formula	symmetry	case	functional	remark	result	measured
PtGe2	Pnnm	(010) surface, 9.3 Å film	DFT (PBEsol)	-	density of electronic states g(E) within roughly 0.2 eV on either side of the Fermi level 0.591 states/eV per atom	-
Sc3AlInN5	#10	-	DFT (PBEsol)	-	In–neighbour distance averaged over the 6 closest atoms 2.258 Å; Al–neighbour distance averaged over the 6 closest atoms 2.155 Å	-
SnGeSi6	P-42m	neutral Sn-on-Ge antisite, 32-atom cell	hybrid DFT (HSE06)	-	calculated widest band gap in the vicinity of the Fermi level 0.664 eV; calculated energy gap between occupied and unoccupied states 0.664 eV	-
YRu2P2	I4/mmm	(100) surface, 4.0 Å film	AM05	-	workfunction 3.96 eV	-
Fe3Co (010)	#71	slab thickness = 7.9 Å	EAM (force field)	-	γ_surf 1.61 J/m²	-
face-centered cubic magnesium	-	neutral interstitial H atom (H(i)), vs. pure elements, 36 atoms/cell	DFT (PBEsol)	-	energy of formation -0.01 eV	-
Al2NP	#8	neutral P-site vacancy (V(P)), -2.25% biaxial epitaxial strain on (10-10) (ordered-phase indexing), 32-atom simulation cell, elemental phases as reference	DFT (LDA)	doubtful: it includes the strain energy of another functional's geometry	energy of formation 1.78 eV	-
Ba3LaAs2	#12	Pb substitutional on As (Pb(As)), on 1 of 10 sublattice sites	PET-OMat-S (machine-learned potential)	-	substitution energy 1.23 eV	-
Ba2ZrTiO6	#99	-	DFT (PBE)	-	cell length a 5.810 Å; length of lattice vector c 4.249 Å; density 5.902 g/cm^3; mean nearest-neighbor separation 2.159 Å; Ba–neighbour distance averaged over the 12 closest atoms 2.941 Å	-
β-BaFe2S4	-	neutral Ba-site vacancy (V(Ba)), vs. pure elements, 28 atoms/cell	WC	doubtful: it includes the strain energy of another functional's geometry	energy of formation 6.34 eV	-
potassium metaantimonate	#148	-	DFT (r2SCAN)	-	average volume per atom 15.4 Å^3/atom	volume 15.11 Å³/atom (diffraction)
β-brass (CuZn)	Pm-3m	(110) surface, 18.8 Å film	DFT (PBE)	-	workfunction 4.61 eV	-
Pd2TeSe3	Pc	neutral Pd vacancy (next to 4 Se and 2 Te), 24-atom cell, from the pure elements	MACE-MPA-0 (machine-learned potential)	doubtful: it includes the strain energy of another functional's geometry	energy of formation 0.73 eV	-
Ti6BSn2	P-62m	Al substituting for Sn, 1 in 6	SevenNet-l3i5 (machine-learned potential)	-	substitution energy 0.22 eV	-
L12 Ag3Au	-	-	DFT (PBEsol)	-	density of electronic states g(E) within roughly 0.2 eV on either side of the Fermi level 0.307 states/eV per atom	-
marcasite-type sodium superoxide (010)	-	slab thickness = 5.6 Å	DFT (r2SCAN)	doubtful: it includes the strain energy of another functional's geometry	γ_surf 0.43 J/m²	-
NaCl-type barium sulfide	-	P substitutional on S (P(S)), on 1 of 16 sublattice sites	DFT (PBE)	doubtful: it includes the strain energy of another functional's geometry	substitution energy 3.26 eV	-
VSiC2	P3m1	(11-20) surface, 4.7 Å film	DFT (PBEsol)	-	mean nearest-neighbor separation 1.843 Å; height difference between the highest and lowest nuclei in the film 3.321 Å; shortest interatomic distance 1.794 Å	-
cubic gallium nitride (110)	-	slab thickness = 6.4 Å	DFT (LDA)	doubtful: it includes the strain energy of another functional's geometry	γ_surf 2.17 J/m²	-
Li2AgCu2Cl5	#12	-	DFT (PBE)	-	formation energy -1.09 eV/atom	-
AgCd	-	film with its surfaces parallel to the (11-20) planes, thickness ≈ 8 Å, Cu substituted for the outermost Ag	revPBE	-	calculated bandgap 0.00 eV	-
In6Te2Se3S	#8	free-standing 2D crystal, 1-layer	PET-OMAD-S+D3(BJ) (machine-learned potential)	-	cleaving energy 0.46 J/m²	-
Cd2SSe (110)	#123	slab thickness = 8.2 Å	DFT (LDA)	-	workfunction 5.27 eV	-
In2AlN3 (100)	#36	slab thickness = 10.2 Å	DFT (PBEsol)	-	γ_surf 1.61 J/m²	-